Simulation summary

DFT-PBEsol predicts that a sheet of MoS2 (+0.8% biaxial strain in its plane) (remark: without LO-TO splitting) has a top zone-centre optical mode of 469 cm^-1.
DFT-PBEsol gives Si5CGe4 (space group R3m) (+1% biaxial strain in the (0001) plane) a V/N of 19.3 Å³ per atom.
DFT-PBE gives TiMoCo$_{4}$ (space group P$\bar{6}$m2) a V/N of 12.2 Å³ per atom.
revPBE gives In3PSb2 (space group Imm2) (+0.75% uniaxial strain along [100]) a theoretical band gap E$_{g}$ of 0.00 eV.
DFT-PBEsol gives BaSrZrSnO6 (space group F-43m) an E$_{form}$ of -2.87 eV per atom.
In the lab, NaSbS2 (P-1) shows a volume of 23.95 Å³/atom (diffraction). rev-vdW-DF2 gives NaSbS2 (space group R-3m) a V/N of 22.7 Å³ per atom.
DFT (LDA) predicts that Al2NP (space group R3m) (-3% biaxial strain in the (0001) plane) has an energy difference ΔE with respect to the unstrained lattice of 17.97 meV atom⁻¹ and a direction-averaged in-plane stress σ$_{ip}$ (positive for tension) of -5.234 GPa.
DFT-r2SCAN gives Th$_{2}$AsN$_{2}$ (space group I4/mmm) (pressurized to 2 GPa) a V/N of 20.5 Å³ per atom.
DFT-PBEsol predicts that ScHf$_{2}$TaO$_{8}$ (space group I$\bar{4}$) (+2% (001) biaxial strain) has a V/N of 11.1 Å³ per atom.
DFT-PBE predicts that Na$_{2}$TaNbO$_{6}$ (space group R3) (-0.75% (0001) biaxial strain) has a lowest zone-centre optic mode frequency (negative when imaginary) of 133.0 cm^-1.
DFT-PBE gives TlBiTeSe (space group C2/m) a directional harmonic mean hole mass ⟨1/m$_{h}$*⟩⁻¹ of 0.182 m0.
DFT-PBE gives C11b HfPd$_{2}$ (+0.8% (001) biaxial strain) a lowest zone-centre optic mode frequency (negative when imaginary) of 125.6 cm^-1.
In experiments on unstrained CaNiGeH (P4/nmm), the volume is 15.56 Å³/atom (diffraction). PET-OMat-S (machine-learned potential) gives CaNiGeH (space group P4/nmm) (-1% (100) biaxial strain) a V/N of 15.2 Å³ per atom.
DFT-PBEsol predicts that Cu$_{2}$InSn (space group P4/mmm) (at the lattice parameters of Ag$_{2}$InSn) has a theoretical band gap E$_{g}$ of 0.00 eV.
DFT-PBE predicts that CoNiAl$_{2}$ (space group Cmcm) (-1% (001) biaxial strain) has a unit-cell parameter a of 5.635 Å, a b-axis lattice constant of 8.096 Å, a c-axis lattice parameter of 4.112 Å, a density of 6.075 g/cm³, a mean nearest-neighbor separation of 2.444 Å and a d$_{min}$(Al–first shell) of 2.442 Å.
DFT-PBE gives Hf$_{2}$Mn$_{3}$Al (space group P6$_{3}$/mmc) a V/N of 14.6 Å³ per atom.
WC predicts that Cu3PdN (space group Pm-3m) has an electronic DOS in a window of about ±0.2 eV centered on the Fermi energy of 0.097 states/eV per atom.
PET-MAD-S 1.6 (machine-learned potential) gives InSc$_{2}$AlN$_{4}$ (space group I$\bar{4}$m2) an E$_{form}$ of -1.34 eV per atom.
DFT-PBEsol predicts that an ultrathin sheet of Bi$_{2}$As$_{2}$SeTe$_{5}$ has a theoretical band gap E$_{g}$ of 0.57 eV.
PET-OMAD-S+D3(BJ) (machine-learned potential) predicts that CsLiS (space group P6$_{3}$/mmc) has a G$_{H}$ of 18.65 GPa, an aggregate Young's modulus Y (VRH) of 45.69 GPa, an elastic stiffness coefficient c$_{11}$ of 51.47 GPa, an elastic stiffness coefficient c$_{12}$ of 9.62 GPa, an elastic stiffness coefficient c$_{13}$ of 18.91 GPa and an elastic stiffness coefficient c$_{33}$ of 52.78 GPa.
DFT-r2SCAN predicts that Ti$_{3}$Ni$_{4}$ (space group R$\bar{3}$) has an electronic DOS in a window of about ±0.4 eV centered on the Fermi energy of 0.780 states/eV per atom.
AM05 predicts that beta-LiAg (space group Pm$\bar{3}$m) (remark: doubtful) has a mean Fermi velocity ⟨v$_{F}$⟩ of 8.894 10⁵ m/s.
DFT (LDA) predicts that RhO2 (space group P42/mnm) has a V/N of 10.0 Å³ per atom.
DFT-PBEsol predicts that orthorhombic lanthanum dititanate (space group Cmc2$_{1}$) (-3.6% [010] uniaxial strain) has a maximum distance from O to its first-shell neighbors of 1.992 Å and an average transverse strain of 0.716 %.